MnBC [P-6m2] / DFT-PBE / density of states within about 0.2 eV of the Fermi energy: 0.310 states/eV per atom / average Fermi velocity: 4.709 10⁵ m/s / spin polarization near EF: -42.28 % / maximum spin magnetic moment on a single atom: 3.392 μ_B
Ti5Mo2C3N4 [Imm2], +3% biaxial strain in the (100) plane / PET-OMAD-S (machine-learned potential) / volume: 10.0 Å³ per atom
yttrium titanium germanide YTiGe [P4/nmm] / MACE-MPA-0 (machine-learned potential) / volume: 20.9 Å³ per atom [observed: volume 20.85 Å³/atom (diffraction)]
GeSi5 [P3m1], P = 1 GPa / PBEsol0 / calculated direct band gap: 2.850 eV
Li2Cu2TeO6 [C2/m] / PBE0 / magnetization M: 0.00 Bohr magnetons per atom
Hf3Zr2C5 [C2/m], -0.8% uniaxial strain along [001] / DFT-PBE / volume: 12.7 Å³ per atom
LiBVO4 [Pnma] / PBE+U / volume: 9.5 Å³ per atom
MgGeO3 ilmenite, same cell size and shape as MgCoO3 / DFT-PBE / bulk modulus B: 201 GPa [observed: unstrained MgGeO3 (ilmenite, R-3): bulk modulus 187 GPa (powder, isothermal, K' assumed 4, cubic anvil press XRD)]
ordered PdSe0.75S1.25 [R3] / DFT-r2SCAN / density of states within about 0.4 eV of the Fermi energy: 0.564 states/eV per atom
SnWSe4 [P2/m], at 1 GPa / DFT-r2SCAN / calculated band-gap energy: 0.00 eV
indium selenide InSe [R3m], under biaxial strain of +1.5% in the (0001) plane / PBE+D3(BJ) / volume: 29.5 Å³ per atom
B2 TaRu / DFT-PBE / density of states within about 0.2 eV of the Fermi energy: 1.529 states/eV per atom / average Fermi velocity: 3.405 10⁵ m/s
HfSiO4 [Cmmm], under biaxial strain of +2.4% in the (100) plane / PET-MAD-S 1.6 (machine-learned potential) / volume: 10.5 Å³ per atom [observed: unstrained HfSiO4 (I41/amd): volume 10.73 Å³/atom (diffraction)]
PbCdS2 [P3m1], at 2 GPa / DFT-r2SCAN / volume: 28.7 Å³ per atom
ruthenium nickel silicide RuNiSi [F-43m] / DFT-PBEsol / single-crystal elastic constant C11: 225.5 GPa / single-crystal elastic constant C12: 207.1 GPa / single-crystal elastic constant C44: -3.32 GPa
NbWS2Se2, two-dimensional crystal, -0.8% in-plane biaxial strain / DFT-PBE (remark: doubtful) / electron work function: 5.35 eV
BaSb2 [Pa-3] / PET-OMat-S (machine-learned potential) (remark: without LO-TO splitting) / highest Γ-point phonon frequency: 204 cm⁻¹
rock-salt YAs / revTPSS (remark: without LO-TO splitting) / highest Γ-point phonon frequency: 186 cm⁻¹
SrHfO3 [P4/mbm] / DFT (LDA) / lattice constant a: 5.660 Å / c: 4.104 Å / theoretical density: 7.936 g/cm3 / average distance from each atom to its closest neighbor: 2.155 Å [observed: SrHfO3 (perovskite): density 7.74 g/cm³ (from unit-cell volume)]
VTaCSi [R3m] / DFT-PBE / volume: 13.0 Å³ per atom
HfZrGe2O8 [C222] / DFT-PBE / volume: 12.7 Å³ per atom
cassiterite (SnO2) / optB88-vdW / bulk modulus B: 160 GPa [observed: bulk modulus 212.3 GPa (rutile)]
SnSi3O8 [Cmmm], +1.12% shear strain between [010] and [001] / DFT-PBEsol / calculated band-gap energy: 3.32 eV
SrB2CrO6 [P-1] / PBE+U / magnetization M: 0.20 Bohr magnetons per atom
magnesium telluride MgTe [Fm-3m] / BLYP+D3(BJ) / volume: 25.3 Å³ per atom [observed: MgTe (P63mc): volume 32.42 Å³/atom (diffraction)]
BiSbSe2Te [R3m], under biaxial strain of -1.2% in the (0001) plane / LDA (VWN) / calculated band-gap energy: 0.30 eV [observed: unstrained BiSbSe2Te (phase not stated): band gap 0.3 eV (single crystal, approximate, bulk gap of topological insulator)]
Sc2AlN3 [Immm] / optB88-vdW / effective mass of electrons: 0.33 m_0
SnCdO2 [P21/m] / PBE+D3(BJ) / theoretical density: 6.381 g/cm3 / average distance from each atom to its closest neighbor: 2.134 Å / lattice constant a: 5.084 Å / b: 3.511 Å / c: 7.793 Å / angle between the a and c axes of the conventional cell: 100.2 °
indium gallium aluminum oxide In2GaAlO6 [R3] / DFT-PBEsol / calculated band-gap energy: 2.06 eV
zinc selenide ZnSe, under biaxial strain of -1.5% in the (110) plane / PET-OMAD-S (machine-learned potential) / strain energy Es: 3.715 meV atom⁻¹ / average in-plane stress (σxx + σyy)/2 (tensile > 0): -1.789 GPa
intermetallic SrInSn [P63/mmc] / LAK (remark: doubtful: it includes the strain energy of another functional's geometry) / E_form: -0.52 eV/atom
magnesium zinc oxide MgZn5O6 [P3m1], +2% biaxial strain in (0001), no Poisson relaxation / HSE06@PBE / calculated direct band gap: 2.722 eV